Task: estimate the WC result for gamma-Si3N4 [Fd-3m, no. 227].
Answer: volume 8.4 Å³ per atom
Measurements on Si3N4 (P63/m) find a volume of 10.42 Å³/atom (diffraction).